DFT results

formula; symmetry; system; method; result; experiment
zinc blende ZnS; No. 216; (110) surface plane, 9.5 Å film; DFT-LDA; electron affinity 4.00 eV; electron affinity = 3.8 eV ((110) face, photoemission ionisation energy minus band gap)
ordered Hf0.5Ti0.5C; No. 59; -; DFT (PBE); volume 11.4 Å³ per atom; -
ordered AlP0.5As0.5; No. 8; -; HSEsol; "calculated widest gap near the Fermi level 2.091 eV; calculated gap between filled and empty levels 2.091 eV"; -
W; Im-3m; (110) surface, 4.5 Å film; DFT (PBE); work function 4.60 eV; work function = 5.1 eV (single crystal, (110) face, relative to W foil reference taken as 4.55 eV)